First-principles data

Calculations on marcasite-type ruthenium diarsenide with RPBE yield a bulk modulus of 132 GPa. With PBE, we obtain for magnesium copper oxide (MgCuO3) in R-3 a bulk modulus of 145 GPa. Calculations on Li4PH in I41/a with PBEsol yield a bulk modulus of 31 GPa. Calculations on cadmium zinc lead oxide (CdZnPbO4) in Pmma with MACE-MPA-0+D3(BJ) (machine-learned potential) yield a bulk modulus of 122 GPa. With PBE, we obtain for Sn3SSe2 in P-3m1 (using the Pb3SSe2 cell parameters) a bulk modulus of 36 GPa. With PET-OMat-S (machine-learned potential), we obtain for intermetallic NiCuAl5 in R3m a bulk modulus of 99 GPa. Calculations on L21 MnCo2Ge (using the MnCo2Si cell parameters) with PBEsol yield a bulk modulus of 287 GPa. With PBEsol, we obtain for sodium lithium tantalum oxide (NaLiTa2O6) in Fm-3m (under 2.5 GPa) a bulk modulus of 220 GPa. With PET-OMAD-S (machine-learned potential), we obtain for ordered Ta0.5Nb0.5N in P-6 a bulk modulus of 280 GPa. With BLYP, we obtain for AuOH in Fddd a bulk modulus of 98 GPa. With GFN1-xTB (tight binding), we obtain for zirconium molybdenum sulfide (ZrMoS4) in P-6m2 (remark: doubtful: it relaxed to a cell whose proportions differ from the given one's by over 8%) a bulk modulus of 53 GPa. With PBEsol, we obtain for intermetallic CoFe in Pm-3m a bulk modulus of 217 GPa. When CoFe (Pm-3m) is measured, the bulk modulus is 188 GPa (300 K). Calculations on MoGeO4 in Cmmm with SevenNet-0 (machine-learned potential) (remark: doubtful: it relaxed to a cell whose proportions differ from the given one's by over 8%) yield a bulk modulus of 204 GPa. Calculations on Hf3ZrS5Se3 in Pm with PET-OMAD-S+D3(BJ) (machine-learned potential) yield a bulk modulus of 46 GPa. Calculations on Ti3NbN4 in Pm-3m with PBE yield a bulk modulus of 285 GPa. With PBEsol, we obtain for rock-salt scandium monoantimonide in Fm-3m a bulk modulus of 72 GPa. In experiments on it, the bulk modulus is 58 GPa. With SevenNet-l3i5 (machine-learned potential), we obtain for Ta in Im-3m a bulk modulus of 197 GPa. In the lab, it shows a bulk modulus of 196 GPa (bcc). With SevenNet-0 (machine-learned potential), we obtain for Cd2SnGeO6 in R3 a bulk modulus of 136 GPa. With PBEsol, we obtain for marcasite-type RuP2 in Pnnm a bulk modulus of 208 GPa. Calculations on ilmenite-type MnNiO3 with r²SCAN+rVV10 yield a bulk modulus of 221 GPa. With PBEsol, we obtain for Y3GaP4 in Pm-3m (on the lattice of Y3InP4) a bulk modulus of 77 GPa. With PET-OMat-S (machine-learned potential), we obtain for RhPt3Al6 in P3m1 a bulk modulus of 149 GPa. Calculations on titanium molybdenum nitride (TiMoN2) in P3m1 with PET-OMat-S (machine-learned potential) yield a bulk modulus of 214 GPa. Calculations on B5NP2As2 in R3m with PET-OMAD-S (machine-learned potential) yield a bulk modulus of 163 GPa. With PBE+D3(BJ), we obtain for titanium(IV) selenide (TiSe2) in P-3m1 (using the HfSe2 cell parameters) a bulk modulus of 14 GPa. Calculations on 1T-hafnium(IV) sulfide with rev-vdW-DF2 yield a bulk modulus of 41 GPa. When it is measured, the bulk modulus is 31.9 GPa. With WC, we obtain for δ-hafnium(III) nitride a bulk modulus of 281 GPa. In the lab, it shows a bulk modulus of 306 GPa (rock salt). Calculations on wurtzite aluminium arsenide (using the GaAs cell parameters) with PBEsol yield a bulk modulus of 72 GPa. Experimentally, unstrained AlAs (zincblende, F-43m) has a bulk modulus of 77 GPa. With PBEsol, we obtain for C15 MgZn2 in Fd-3m a bulk modulus of 74 GPa. Experiment gives MgZn2 (C14, P63/mmc) a bulk modulus of 59.4 GPa. With MACE-MPA-0 (machine-learned potential), we obtain for hafnium niobium silicide (HfNbSi) in Pnma a bulk modulus of 169 GPa. With PET-OMat-S (machine-learned potential), we obtain for indium aluminum antimonide (In2AlSb3) in I-4m2 a bulk modulus of 40 GPa. With MACE-MPA-0 (machine-learned potential), we obtain for magnesium mercury oxide (Mg5HgO6) in P2/m a bulk modulus of 139 GPa.